First-principles data

beta-KrF2 (space group P4_2/mnm, No. 136), pressure: 8 GPa by MGGAC → direction-averaged hole mass mh (harmonic mean) 1.520 m₀
cubic HfIr7 (space group Fm-3m, No. 225) by GFN1-xTB (tight binding) → average volume per atom 16.4 Å^3/atom
triclinic CaCuAuSn2 (space group P-1, No. 2) by SOGGA (remark: doubtful: it includes the strain energy of another functional's geometry) → heat of formation -0.43 eV/atom
YPd2Tl3 (space group P6/mmm) by PET-OMAD-S (machine-learned potential) → GH 28.26 GPa, polycrystalline Young's modulus (Hill) 76.67 GPa, C11 115.3 GPa, C12 71.90 GPa, C13 69.93 GPa, C33 153.9 GPa
monoclinic Co3Ni2Cu2 (space group C2/m, No. 12) by HSE06 (remark: doubtful: it includes the strain energy of another functional's geometry) → heat of formation 0.01 eV/atom
orthorhombic NbIrSi (space group Pnma, No. 62), fixed ZrIrSi cell by PBEsol → K0 184 GPa
tetragonal BaCu2P2 (space group I4/mmm, No. 139) by r2SCAN → average volume per atom 19.2 Å^3/atom
tetragonal Ag3Ni2F7 (space group I4/mmm, No. 139), pressure: 16 GPa by CHGNet 0.3.0 (machine-learned potential) → average volume per atom 12.0 Å^3/atom
trigonal Hf2MoSiC4 (space group P3m1, No. 156), ordered P3m1 structure with 20% unlike-atom pairs by PET-MAD-S 1.6 (machine-learned potential) → ΔE relative to the P3m1 ordered structure (40% unlike pairs) -4.963 meV/atom
Al3S2 (space group R-3m) by HSE03 → electronic density of states near the Fermi level (within about 0.2 eV) 0.326 states/eV per atom
cubic Be5Fe (space group F-43m, No. 216) by TM → calculated Eg 0.00 eV
Pb3CdS4 (space group P-43m) by GW (G₀W₀@HSE06) → calculated Eg 1.65 eV
BaIrPtO6 (space group P312), +1% biaxial strain in the (0001) plane by OFR2 → magnetic moment per atom 0.29 μB/atom
monoclinic AgPAsN (space group C2, No. 5), ordered C2 structure with 36% unlike-atom pairs by PBEsol → heat of formation 0.11 eV/atom
orthorhombic Ba3Sn2O7 (space group Cmmm, No. 65), biaxial ε∥ = -1.6%, (100) plane by HSE06 → calculated Eg 3.57 eV
CaZn2O3 (space group Immm) by HSE06 → conduction-band effective mass 0.31 m₀
trigonal SiSe2 (space group P-3m1, No. 164) by LDA → average volume per atom 20.5 Å^3/atom; vs expt.: SiSe2 (Ibam): volume 28.28 Å³/atom (diffraction)
tetragonal Hf5MnRh4 (space group P4/mmm, No. 123) by HSE06 → calculated Eg 0.00 eV
hexagonal InScN2 (space group P-6m2, No. 187) by LDA (remark: doubtful: it includes the strain energy of another functional's geometry) → ΔE relative to the P-3m1 ordered structure (50% unlike pairs) 35.38 meV/atom
trigonal FrCu3S2 (space group P-3m1, No. 164) by vdW-DF2 (remark: doubtful: it relaxed to a cell whose proportions differ from the given one's by over 8%) → C13 12.35 GPa, C33 15.85 GPa, C44 11.80 GPa, Poisson's ratio (Hill) 0.315, polycrystalline P-wave velocity 2.295 km s⁻¹, polycrystalline transverse sound velocity 1.193 km s⁻¹
tetragonal TaNbWMo (space group P4_222, No. 93) by rev-vdW-DF2 (remark: doubtful: it includes the strain energy of another functional's geometry) → total-energy difference E − E(ordered F-43m) -1.457 meV/atom
monoclinic MgZn3S3Se (space group Cm, No. 8) by r2SCAN → K0 70 GPa
rhombohedral CIn4Cl6O (space group R3m, No. 160), pressure: 1 GPa by rVV10 (remark: doubtful) → conduction-band effective mass 0.65 m₀
rhombohedral MgCdSn2O6 (space group R3, No. 146) by MS1 → heat of formation -1.85 eV/atom
Hf3SiO8 (space group I-42m) by MS-PBEl → average volume per atom 10.6 Å^3/atom
monoclinic LiTi3O6 (space group Cm, No. 8) by r2SCAN → average volume per atom 10.3 Å^3/atom
MgCd2Zn2O5 (space group F222) by PBEsol → E_onset (α = 10 μm⁻¹) 2.109 eV, reflectance R at λ = 589 nm 14.46 %, refractive index at a wavelength of 589 nm 2.094, k at 589 nm 0.468, refractive index at a wavelength of 193 nm 2.009, k at 193 nm 0.593
Ca2Al2Te5 (space group P-3m1) by r2SCAN+D3(BJ) → average volume per atom 32.7 Å^3/atom
monoclinic Au6InSn2 (space group C2/m, No. 12), +0.75% [100]/[010] shear strain by BLYP → electronic density of states near the Fermi level (within about 0.2 eV) 0.334 states/eV per atom
tetragonal W5Ta4Co (space group P4/mmm, No. 123), fixed Nb5Ta4Co cell by PBEsol → average nearest-neighbor distance 2.776 Å, mean radius of the first coordination shell around the tungsten site 2.797 Å
hexagonal CaAuSb (space group P6_3mc, No. 186), biaxial ε∥ = +1.6%, (10-10) plane by r2SCAN-L → energy relative to the unstrained structure 2.350 meV/atom, average in-plane normal stress (+ tensile, − compressive) 1.127 GPa
rhombohedral ZnIn4P4Se (space group R3m, No. 160), biaxial ε∥ = +1.6%, (0001) plane by LDA → conduction-band effective mass 0.04 m₀